Simulation summary

At the PBE level, orthorhombic CdHgMg<sub>3</sub>Se<sub>5</sub> [Imm2] shows a calculated minimum vertical band gap of 1.118 eV. At the PBE level, wurtzite ZnO ((11-20) plane strained biaxially by +3%) shows a calculated minimum vertical band gap of 0.544 eV. When unstrained ZnO (P63mc) is measured, the band gap is 3.34 eV. According to PBE0@PBE, monoclinic Ag<sub>2</sub>PbO<sub>2</sub> [C2/c] has a calculated minimum vertical band gap of 3.431 eV. According to rev-vdW-DF2, monoclinic MnPS<sub>3</sub> [C2/m] ((001) plane strained biaxially by +1.5%) has a calculated minimum vertical band gap of 1.117 eV. Experimentally, unstrained MnPS3 (C2/m) has a band gap of 3.0 eV.